Q: What does HSE give for AgLuSe2 [P-42_1m, no. 113]?
A: The calculated band gap is 1.87 eV.

Q: What does HSE give for Hf2Cs2O5 [C2/m, no. 12]?
A: The calculated band gap is 5.39 eV.

Q: What does an optimally tuned hybrid give for half-Heusler MgLiP?
A: The calculated band gap is 2.56 eV.
In the lab, it shows an optical gap of 2.43 eV (taken as a direct gap, at an unstated temperature).

Q: What does GGA-PBE give for CsBe2F5 [P321]?
A: The calculated band gap is 6.98 eV.

Q: What does HSE give for KI [P-6m2, no. 187]?
A: The calculated band gap is 4.69 eV.
Experiment gives KI (B1 (NaCl-type), Fm-3m) a band gap of 6.2 eV.

Q: What does r2SCAN+rVV10 give for MnSr3Te4 [R-3m, no. 166]?
A: The calculated band gap is 1.69 eV.

Q: What does r2SCAN+rVV10 give for Tl5Te2Cl [I4/mcm, no. 140]?
A: The calculated band gap is 0.12 eV.

Q: What does HSE give for Rb3OCl [I4/mcm, no. 140]?
A: The calculated band gap is 1.86 eV.